| compound | functional | volume [Å³/atom] | experiment |
|---|---|---|---|
| rock-salt rubidium bromide | GGA-PBEsol | 40.0 | volume = 40.65 Å³/atom (diffraction) |